DFT results

Calculations on α-PbO2-type GeO2 (Pbcn) with rigid-ion Morse (force field) yield a mean atomic volume of 9.3 Å^3/atom. In experiments on GeO2 (P42/mnm), the volume is 9.26 Å³/atom (diffraction). With TM, we obtain for AlGa5P4Sb2 (Pmm2, orthorhombic) a m_e* of 0.17 m_0. Calculations on GeS2 (P4_2/nmc, tetragonal) (pressurized to 2 GPa) with r2SCAN50 yield a computed minimum direct band gap of 5.231 eV. Calculations on orthorhombic Bi2Se3 (Pnma, orthorhombic) (-0.75% equibiaxial strain in (001)) with DFT-r2SCAN yield a unit-cell edge length a of 12.26 Å, a b-axis lattice constant of 4.105 Å, a lattice parameter c of 11.69 Å, a volumetric mass density of 7.394 g/cm³, a mean NN distance of 2.768 Å and a shortest Se–neighbor distance in the first coordination shell of 2.715 Å. In the lab, Bi2Se3 (Pnma) shows a = 11.83, b = 4.09, c = 11.62 Å (diffraction, on the paper's own axes). In the lab, unstrained Bi2Se3 (tetradymite, R-3m) shows a density of 7.51 g/cm³. With DFT-PBEsol, we obtain for Co6FeGa3 (P2_1/m, monoclinic) a near-Fermi-level density of states (DOS, window half-width ≈ 0.4 eV) of 0.851 states/eV per atom, a near-E_F spin polarization of -41.56 %, a Voigt–Reuss–Hill shear modulus of 76.76 GPa, a VRH Young's modulus of 204.4 GPa, a max. atomic spin moment m_s of 2.762 Bohr magnetons and a ν (Hill average) of 0.332. Calculations on NbNi2Si2Ta (Pmn2_1, orthorhombic) (pressurized to 12 GPa) with DFT-r2SCAN yield a first-shell Si bond distance (max.) of 2.613 Å and a volumetric strain of -4.618 %. Calculations on Fe9Al2Ga (P-3m1) with MACE-MPA-0 (machine-learned potential) yield a mean atomic volume of 12.0 Å^3/atom. Calculations on GeMn2V (P4/mmm, tetragonal) with DFT-PBEsol yield an enthalpy of formation of -0.29 eV per atom. Calculations on Al4CoMn4Rh7 (P-43m, cubic) (at the lattice parameters of Mn4CoCu7Al4) with DFT-r2SCAN yield a near-Fermi-level density of states (DOS, window half-width ≈ 0.4 eV) of 0.489 states/eV per atom, a near-E_F spin polarization of 64.55 % and a max. atomic spin moment m_s of 3.510 Bohr magnetons. Calculations on LiNbCoAl (F-43m) (-2.4% uniaxial strain along [110]) with SG4 yield a computed minimum direct band gap of 0.809 eV. With MACE-MPA-0 (machine-learned potential), we obtain for Bi2IO4Yb (P4/mmm, tetragonal) an enthalpy of formation of -1.75 eV per atom. Calculations on CuO7Sc4 (C2/m, monoclinic) with DFT-HSE06 yield a near-Fermi-level density of states (DOS, window half-width ≈ 0.4 eV) of 0.047 states/eV per atom. With DFT-HSE06, we obtain for Pb3S4Zn (Pmn2_1, orthorhombic) a computed minimum direct band gap of 1.717 eV. Calculations on AuInSb4Sn4 (P2, monoclinic) (pressurized to 6 GPa) with DFT-r2SCAN yield a near-Fermi-level density of states (DOS, window half-width ≈ 0.2 eV) of 0.452 states/eV per atom. With DFT-HSE06, we obtain for AlBaCa2 (Cmcm, orthorhombic) a mean atomic volume of 40.6 Å^3/atom. With DFT-PBEsol, we obtain for Be4MgSSe4 (R3m, rhombohedral) (+2% equibiaxial strain in (10-10)) a m_e* of 0.38 m_0. Calculations on Mg6SSe2Te3 (Pm, monoclinic) with DFT-PBEsol yield a volumetric mass density of 3.455 g/cm³, a mean NN distance of 2.586 Å, a unit-cell edge length a of 7.503 Å, a b-axis lattice constant of 4.345 Å, a lattice parameter c of 10.60 Å and a ∠(a, c) of the conventional cell of 90.61 °. Calculations on Cd2GeN4Si (I-42m, tetragonal) (at the lattice parameters of Zn2GeSiN4) with DFT (LDA) yield a computed minimum direct band gap of 1.459 eV. With PET-OMat-S (machine-learned potential), we obtain for Mn5Mo3 (P4/mmm, tetragonal) a bulk modulus K of 167 GPa. With DFT-r2SCAN, we obtain for O4Pb2Ti (I4/mmm, tetragonal) (at the lattice parameters of Ca2TiO4) a computed energy band gap of 1.24 eV. Calculations on S3Se3Sn4Zn2 (C2/m, monoclinic) with SevenNet-l3i5 (machine-learned potential) yield a mean atomic volume of 23.9 Å^3/atom. With PET-OMat-S (machine-learned potential), we obtain for AuCrMg2N (P4/mmm, tetragonal) (remark: not the ground state) a mean atomic volume of 14.5 Å^3/atom. With MS1, we obtain for beta1-AlCu3 a near-Fermi-level density of states (DOS, window half-width ≈ 0.2 eV) of 0.259 states/eV per atom and an avg. Fermi velocity v_F of 12.05 10⁵ m/s. Calculations on NbMn2Ga (Fm-3m) (spins ferromagnetic) with MVS yield a magnetic moment per atom of 1.24 μB per atom.